DFT results

[r²SCAN] Hf₂TiGeO₈ in C222, orthorhombic, using the Hf₂SnGeO₈ cell parameters: direction-averaged optical dielectric constant = 4.441, direction-averaged n(0) = 2.107
[GGA-PBEsol] RbCrS₂ in R3m, rhombohedral: volume = 20.8 A^3/atom
[HSE] Ga in Cmcm, orthorhombic (remark: without LO-TO splitting): maximum zone-center phonon frequency (no LO-TO splitting) = 195 1/cm; vs experimental value: Ga (Cmce): highest zone-centre phonon 246 cm⁻¹ (Raman scattering)
[r²SCAN] TaVCu6Zn4 in I4/mmm: cell length a = 3.755 angstrom, lattice parameter c = 21.82 angstrom, calculated density = 9.438 g/cm^3, mean nearest-neighbour distance = 2.586 angstrom, min. Ta–1NN distance = 2.655 angstrom, maximum distance from Ta to its first-shell neighbors = 2.696 angstrom